Computed values

1. Mg2HfGeO6 (R3, #146), ordering with R3 symmetry, 54% of pairs unlike: r2SCAN volume per atom 10.4 A^3/atom
2. C16H6N4O4 (P21, #4): rVV10 volume per atom 10.6 A^3/atom [experiment: volume = 10.83 Å³/atom (100 K, diffraction)]
3. L10 VRh: r2SCAN volume per atom 13.4 A^3/atom [experiment: volume = 13.58 Å³/atom (diffraction)]
4. In5AlN3As3 (P3m1): PBEsol volume per atom 20.3 A^3/atom